DFT results

## C2O4P4Se3 (space group C2/c, #15)
SevenNet-0+D3(BJ) (machine-learned potential) results
remark: without LO-TO splitting
highest zone-center phonon: 1268 cm-1

## TiCo4Pt (space group F-43m)
LDA results
volume: 11.5 Å³/atom

## Ba3O6Se (space group R-3, #148)
PBEsol results
remark: without LO-TO splitting
highest zone-center phonon: 682 cm-1

## GeLu (space group Cmcm, #63)
HISS results
transverse speed of sound in a polycrystal: 2.538 km/s
elastic Debye temperature: 302.8 K

## Nb3Cr2 (space group P4/mmm)
SCAN results
remark: doubtful: it includes the strain energy of another functional's geometry
formation energy: 0.07 eV/atom

## Ba2IrS6Sr (space group Fm-3m, #225)
PBEsol results
remark: doubtful: a missing or small moment may come from starting with too little spin, or none
density of states within about 0.2 eV of the Fermi level: 1.295 states/eV per atom

## CoNb2Ru8Ta (space group Cm, #8), -0.5% biaxial strain in the (001) plane
MACE-MPA-0 (machine-learned potential) results
energy relative to the unstrained cell: 1.071 meV/atom
mean in-plane stress, positive in tension: -2.366 GPa

## CaSnO3 (space group R-3), +0.75% shear strain between [0001] and [1-100]
r2SCAN results
remark: doubtful
hole mass (harmonic mean over directions): 2.250 m_e

## Co4NiRuTi4 (space group P4/mmm, #123), -1.5% biaxial strain in the (001) plane
PET-OMat-S (machine-learned potential) results
energy relative to the unstrained cell: 6.100 meV/atom
mean in-plane stress, positive in tension: -5.027 GPa

## LuN4O2ScTa2 (space group Fmm2, #42)
HSE06 results
onset of strong absorption (10 per μm): 2.922 eV
reflectance at 589 nm: 27.00 %
refractive index at 589 nm: 3.163
extinction coefficient at 589 nm: 0.001
refractive index at 193 nm: 2.234
extinction coefficient at 193 nm: 1.812

## bcc Cr, -0.5% biaxial strain in the (001) plane
OFR2 results
computed band gap: 0.00 eV
experimental value: unstrained Cr (bcc, Im-3m): band gap 0 eV (a metal, no gap)

## As2GaIn3Sb2 (space group P3m1, #156)
r2SCAN results
volume: 30.4 Å³/atom

## Fe8Hg (space group I4/mmm, #139)
PET-OMat-S (machine-learned potential) results
elastic constant C44: 88.10 GPa
Poisson's ratio (Hill average): 0.315
longitudinal speed of sound in a polycrystal: 4.702 km/s
transverse speed of sound in a polycrystal: 2.442 km/s
elastic Debye temperature: 348.6 K

## S8V5 (space group C2/m, #12)
r2SCAN results
lattice constant a: 11.27 Å
lattice constant b: 6.927 Å
lattice constant c: 8.006 Å
density: 3.729 g/cm³
mean distance to the nearest neighbour: 2.366 Å
β of the conventional cell: 133.2 °
experimental value: b = 6.65 Å (powder X-ray diffraction, on the paper's own axes), density 3.9 g/cm³ (single crystal, F2/m setting, measured density)

## Mg2Cd2ZnTe5 (space group Cm)
r2SCAN results
computed smallest direct gap: 1.985 eV

## As2In5N3 (space group I4/mmm, #139)
r2SCAN results
formation energy: 0.33 eV/atom